Task: estimate the evGW0@r²SCAN result for HfPt2S6 (No. 148).
Answer: calculated band gap 2.37 eV

Q: What does HSE06 hybrid DFT give for the (110) surface of Cu2GeSe3 (Cmc21) (11.7 Å film)?
A: The calculated band gap is 1.45 eV.
In experiments on bulk Cu2GeSe3 (Imm2), the band gap is 0.78 eV.

Q: What does HSE06 hybrid DFT give for the Ca8RhAg2(110) surface (No. 12) (10.0 Å film)?
A: The calculated band gap is 0.00 eV.

Q: What does HSE03 give for the SnZnO2(010) surface (No. 6) (11.9 Å film)?
A: The calculated band gap is 1.66 eV.